AuCu3-type YSn₃ (#221) was studied in optB88-vdW, where its mean atomic volume equals 26.3 A^3/atom. Within r²SCAN, δ′-LiAl3 (Pm-3m) is found to have a mean atomic volume of 16.0 A^3/atom. Hf₃Mo₃C₂N₄ (#156) (+1.5% biaxial strain in the (11-20) plane) was studied in PET-MAD-S 1.6 (machine-learned potential), where its mean atomic volume equals 11.4 A^3/atom. Li₂FeMn₃O₈ (#166) was studied in PBE+U, where its mean atomic volume equals 10.5 A^3/atom. Mg₃SSeTe (#156) (-0.5% uniaxial strain along [11-20]) was studied in GGA-PBE, where its mean atomic volume equals 27.8 A^3/atom. LaY₃O₆ (#148) (R3 order with 12% unlike pairs) was studied in GGA-PBEsol, where its mean atomic volume equals 14.9 A^3/atom. ordered GaAs₀.₂₅Sb₀.₇₅ (#42) was studied in GGA-PBE, where its mean atomic volume equals 28.4 A^3/atom. AuCuSn₂ (#51) (-1.5% uniaxial strain along [010]) was studied in SevenNet-0 (machine-learned potential), where its mean atomic volume equals 21.5 A^3/atom. Within MACE-MPA-0 (machine-learned potential), Ba₂LaTaO₆ (#123) is found to have a mean atomic volume of 17.1 A^3/atom. Al5InAs3P3 (P1) (+1.2% uniaxial strain along [100]) was studied in GFN1-xTB (tight binding), where its mean atomic volume equals 22.3 A^3/atom. ZnSn2O5 (Cmcm) was studied in GGA-PBEsol, where its mean atomic volume equals 13.4 A^3/atom. Ca₃H₂I₄ (#139) (at 1.5 GPa) was studied in PET-MAD-S 1.6 (machine-learned potential), where its mean atomic volume equals 35.6 A^3/atom. Within PET-OMat-S (machine-learned potential), W₃GeSi₅ (#8) (-3% biaxial strain in the (010) plane) is found to have a mean atomic volume of 13.3 A^3/atom. IrPd₂Ni₅Si₈ (#6) (-0.75% uniaxial strain along [100]) was studied in PET-OMAD-S (machine-learned potential), where its mean atomic volume equals 12.8 A^3/atom. Within GGA-PBEsol, ordered MgS₀.₂₅Se₀.₇₅ (#8) (Cm order with 46% unlike pairs) is found to have a mean atomic volume of 25.2 A^3/atom. Within GGA-PBEsol, Cs₆OCl₄ (#167) (-0.8% uniaxial strain along [11-20]) is found to have a mean atomic volume of 37.2 A^3/atom. In experiments on unstrained Cs6OCl4 (R-3c), the volume is 38.18 Å³/atom (diffraction). ordered Sn₀.₂₅Ge₀.₅Si₀.₂₅ (#8) (-3% uniaxial strain along [100]) was studied in PET-OMat-S (machine-learned potential), where its mean atomic volume equals 25.3 A^3/atom. Sr (Fm-3m) was studied in WC, where its mean atomic volume equals 52.0 A^3/atom. Experimentally, Sr (Fm-3m) has a volume of 56.32 Å³/atom (diffraction). Within WC, AuAg (#221) is found to have a mean atomic volume of 17.2 A^3/atom. WMoO5 (I4mm) was studied in PET-MAD-S 1.6 (machine-learned potential), where its mean atomic volume equals 17.6 A^3/atom. Within r²SCAN, WAg (Pm-3m) (at 8 GPa) is found to have a mean atomic volume of 15.8 A^3/atom. PtNiCu₆ (#123) (+4.5% biaxial strain in the (001) plane) was studied in PET-OMat-S (machine-learned potential), where its mean atomic volume equals 12.4 A^3/atom. Within PET-OMAD-S (machine-learned potential), 2H-CuInO₂ is found to have a mean atomic volume of 13.7 A^3/atom. As measured, CuInO2 (R-3m) has a volume of 13.60 Å³/atom (diffraction). Within GGA-PBEsol, YNbO₄ (#13) (+0.8% biaxial strain in the (001) plane) is found to have a mean atomic volume of 12.1 A^3/atom. Experimentally, unstrained YNbO4 (C2/c) has a volume of 12.36 Å³/atom (diffraction).